Formula  Symmetry  System  Functional  Remark  Result  measured
Sr$_{3}$SiS  P3m1  -  r²SCAN  -  mass density 3.060 g/cm^3; ⟨d$_{NN}$⟩ 3.044 angstrom; a-axis lattice constant 4.898 angstrom; lattice constant c 8.435 angstrom; average Sr-site bond length (10 nearest neighbors) 3.556 angstrom  -
ZnBC  P$\bar{6}$m2  -  GGA-PBE  doubtful  mass density 4.895 g/cm^3; ⟨d$_{NN}$⟩ 1.957 angstrom; lattice constant c 4.654 angstrom; average Zn-site bond length (18 nearest neighbors) 2.781 angstrom  -
SnPtTe$_{4}$  P$\bar{3}$m1  -  PBE+D3(BJ)  -  mass density 8.423 g/cm^3; ⟨d$_{NN}$⟩ 2.856 angstrom; a-axis lattice constant 4.114 angstrom; lattice constant c 11.08 angstrom; average Te-site bond length (3 nearest neighbors) 2.856 angstrom  -
Mg3Hf2O7  Cmc21  -  r²SCAN  -  mass density 6.724 g/cm^3; ⟨d$_{NN}$⟩ 2.015 angstrom; a-axis lattice constant 18.49 angstrom; b 5.324 angstrom; lattice constant c 5.437 angstrom; average Hf-site bond length (6 nearest neighbors) 2.076 angstrom  -
Sr$_{2}$TiSnO$_{6}$  Fm$\bar{3}$m  (001) in-plane biaxial strain of +2%  GGA-PBEsol  -  mass density 5.615 g/cm^3; ⟨d$_{NN}$⟩ 2.136 angstrom; shortest Sn–neighbor distance in the first coordination shell 2.015 angstrom; d$_{max}$ from Sn to its first coordination shell 2.072 angstrom; out-of-plane strain normal to (001) -1.115 %  -
Ba$_{3}$Mn$_{2}$S$_{8}$  R$\bar{3}$m  -  GGA-PBEsol  not the ground state  mass density 4.128 g/cm^3; ⟨d$_{NN}$⟩ 2.316 angstrom; a-axis lattice constant 6.456 angstrom; lattice constant c 26.02 angstrom; mean first-shell distance ⟨R⟩ for the S site 2.079 angstrom  -
GeTiO$_{3}$  P4mm  -  GGA-PBEsol  -  mass density 4.537 g/cm^3; ⟨d$_{NN}$⟩ 1.901 angstrom; a-axis lattice constant 3.715 angstrom; lattice constant c 4.470 angstrom; average Ge-site bond length (8 nearest neighbors) 2.498 angstrom  -
ordered In$_{0.5}$Al$_{0.5}$Bi  R3m  -  GGA-PBEsol  -  mass density 6.660 g/cm^3; ⟨d$_{NN}$⟩ 2.789 angstrom; a-axis lattice constant 4.621 angstrom; lattice constant c 22.64 angstrom; average Bi-site bond length (4 nearest neighbors) 2.831 angstrom  -
Ta2O5  C2/m  started as C2  GGA-PBEsol  -  mass density 5.848 g/cm^3; ⟨d$_{NN}$⟩ 1.878 angstrom; a-axis lattice constant 8.559 angstrom; b 6.726 angstrom; lattice constant c 5.795 angstrom; cell angle beta (conventional cell) 131.2 deg  Ta2O5 (phase not stated): density = 8.2 g/cm³ (printed as specific gravity)
CsAgO  I4/mmm  -  GGA-PBE  -  mass density 4.986 g/cm^3; ⟨d$_{NN}$⟩ 2.394 angstrom; a-axis lattice constant 10.42 angstrom; lattice constant c 6.306 angstrom; average Cs-site bond length (4 nearest neighbors) 3.102 angstrom  a = 10.243, c = 6.168 Å; CsAgO (KAgO type, I-4): density = 5.26 g/cm³ (X-ray density)
TiPdTe$_{2}$S$_{2}$  P2/m  -  r²SCAN  -  mass density 5.707 g/cm^3; ⟨d$_{NN}$⟩ 2.530 angstrom; a-axis lattice constant 6.001 angstrom; b 3.629 angstrom; lattice constant c 6.329 angstrom; cell angle beta (conventional cell) 91.29 deg  -
thortveitite-type yttrium disilicate  -  -  GGA-PBE  -  mass density 3.920 g/cm^3; ⟨d$_{NN}$⟩ 1.756 angstrom; a-axis lattice constant 6.914 angstrom; b 9.063 angstrom; lattice constant c 4.782 angstrom; cell angle beta (conventional cell) 102.0 deg  density = 4.05 g/cm³ (keiviite, monoclinic, thortveitite group), a = 6.873, b = 8.97, c = 4.718 Å (298 K, on the paper's own axes)